Computed values

formula & symmetry & system & theory & ionization potential (IP) [eV] & measured \\
\hline
tetragonal TiZrO$_4$ (100) surface & I$\bar{4}$m2 & film 3.9 angstroms in thickness & HSE06 & 8.22 & - \\
ZnO (10$\bar{1}$0) surface & - & film 11.2 angstroms in thickness & PBE & 5.81 & ionisation energy 8 eV ((10-10) face) \\